Computed values

Compound	Symmetry	Case	experiment	Functional	Remark	Result
ScZr4TiSn4	P4/m	-	-	HISS+SOC	-	mean atomic volume 22.1 Å^3/atom
MgCd3O4	No. 47	+1.5% (001) biaxial strain	-	TPSS	-	calculated VBM–CBM gap 0.00 eV
SrCa4Ag5	P4/mmm	-	-	PET-OMat-S (machine-learned potential)	-	mean atomic volume 26.7 Å^3/atom
Ti3PtS8	No. 166	-	-	HSE06+D3(BJ)	-	calculated VBM–CBM gap 0.78 eV
ZnSc2O	R-3m	-	-	r2SCAN meta-GGA	-	elastic stiffness coefficient c13 70.62 GPa; elastic stiffness coefficient c33 179.8 GPa; elastic stiffness coefficient c44 81.27 GPa; Voigt-Reuss-Hill Poisson ratio ν_VRH 0.240; longitudinal wave speed cL in a polycrystal 6.567 km s⁻¹; S-wave velocity of the polycrystalline material 3.841 km s⁻¹
Cd2Al3GaS8	C2	-	-	r2SCAN meta-GGA	doubtful	mh* (harmonic average over directions) 0.936 mₑ
In6P3BiSb2	No. 156	-	-	WC	doubtful: it includes the strain energy of another functional's geometry	E_f -0.05 eV/atom
BaSrNiSbO6	No. 216	ε_biax = +2% in the (001) plane, all other strains zero	-	r2SCAN meta-GGA	-	average nearest-neighbor distance 2.163 Å; minimum first-shell distance around Sr 2.832 Å; largest Sr–ligand distance in the first coordination shell 2.860 Å
BaCaMg2Bi4	No. 74	-	-	GGA-PBEsol	-	E_f -0.60 eV/atom
C3Si	No. 51	+4.5% (001) biaxial strain	-	HSE06 hybrid DFT	-	calculated VBM–CBM gap 1.64 eV
ZrSe3	P21/m	+1% biaxial strain in the (001) plane	unstrained ZrSe3 (ZrSe3 type, P21/m): optical gap 1.25 eV	r²SCAN+D3(BJ)	-	calculated VBM–CBM gap 0.76 eV
HfWTi2Si4	No. 25	at a pressure of 6 GPa	-	PET-MAD-S 1.6 (machine-learned potential)	-	mean atomic volume 14.9 Å^3/atom
L12 TiPd3	-	-3% (111) biaxial strain	unstrained TiPd3 (Pm-3m): a = 3.82 Å (diffraction)	r2SCAN meta-GGA	-	lattice parameter a 3.848 Å; mass per unit volume 10.72 g/cc; average nearest-neighbor distance 2.674 Å; minimum first-shell distance around Ti 2.674 Å; largest Ti–ligand distance in the first coordination shell 2.767 Å; out-of-plane strain ε⊥ for the (111) orientation 2.070 %
LiTmS2	No. 166	-	-	HSE06 hybrid DFT	doubtful	calculated VBM–CBM gap 2.69 eV
Nb2Co2GeSi	No. 26	-	-	MACE-MPA-0 (machine-learned potential)	-	mean atomic volume 13.9 Å^3/atom
ZnSnP14	No. 62	uniaxial [010] strain of +3%, laterally clamped	unstrained ZnSnP14 (Pnma): band gap 1.6 eV	r2SCAN meta-GGA	-	calculated minimum vertical band gap 1.346 eV
MgB2GeO6	No. 148	+3% [1-100]/[0001] shear strain	-	DFT-LDA	-	electron effective mass 1.24 mₑ
LiHSe	No. 26	-	-	GGA-PBEsol	-	mass per unit volume 2.722 g/cc; average nearest-neighbor distance 1.853 Å; lattice parameter a 6.366 Å; b-axis lattice constant 4.081 Å; unit cell dimension c 8.163 Å; mean distance between the Se site and its first-shell neighbors 1.487 Å
MnFe4Pt3	Pm	-1% biaxial strain in the (001) plane	-	HSE06 hybrid DFT	-	density of states N(E) averaged over approximately EF ± 0.4 eV 0.323 states/eV per atom; largest local spin magnetic moment μ_spin 3.914 Bohr magnetons
SrAuIn3	No. 107	-	-	r²SCAN+D3(BJ)+SOC	-	E_f -0.58 eV/atom
CoPt3Ni4	No. 44	-	-	HSE06 hybrid DFT	-	density of states N(E) averaged over approximately EF ± 0.2 eV 0.337 states/eV per atom; spin polarization ratio near the Fermi energy -43.14 %; largest local spin magnetic moment μ_spin 2.377 Bohr magnetons
Co4Al3Si	No. 123	at a pressure of 5 GPa	-	r2SCAN meta-GGA	-	magnetic moment 0.19 μ_B/atom
Ba2FeBiO6	No. 225	-	-	MACE-MPA-0 (machine-learned potential)	not the ground state; without LO-TO splitting	highest Γ-point phonon frequency 613 cm⁻¹
WIr5Al4	P4/mmm	-	-	PET-OMat-S (machine-learned potential)	without LO-TO splitting	highest Γ-point phonon frequency 432 cm⁻¹
C9H11NO3	No. 1	-	-	TASK	doubtful	mh* (harmonic average over directions) 6.653 mₑ
KAuF4	No. 123	-	-	HSE03	-	calculated VBM–CBM gap 0.00 eV
Ag7Al	No. 139	-	-	GFN1-xTB (tight binding)	-	Hill-averaged shear modulus GH 22.64 GPa; E_Hill 63.13 GPa; elastic stiffness coefficient c11 116.1 GPa; elastic stiffness coefficient c12 90.85 GPa; elastic stiffness coefficient c13 89.57 GPa; elastic stiffness coefficient c33 123.0 GPa
CdB2O4	No. 66	-	-	GGA-PBEsol	-	E_f -2.03 eV/atom
Mo3WO12	No. 8	ε_biax = +3% in the (001) plane, all other strains zero	-	SOGGA11	doubtful	mh* (harmonic average over directions) 2.558 mₑ
VFe5S8	No. 6	-0.8% (001) biaxial strain	-	r2SCAN meta-GGA	-	largest S–ligand distance in the first coordination shell 2.401 Å; out-of-plane strain ε⊥ for the (001) orientation 0.698 %
CsNaO8BrCl	No. 160	-	-	GGA-PBEsol	doubtful	mh* (harmonic average over directions) 5.838 mₑ
Li5PS4Cl2	No. 38	-	-	GGA-PBEsol	-	lattice parameter a 7.132 Å; b-axis lattice constant 10.27 Å; unit cell dimension c 5.917 Å; mass per unit volume 2.030 g/cc; average nearest-neighbor distance 2.218 Å; minimum first-shell distance around P 2.054 Å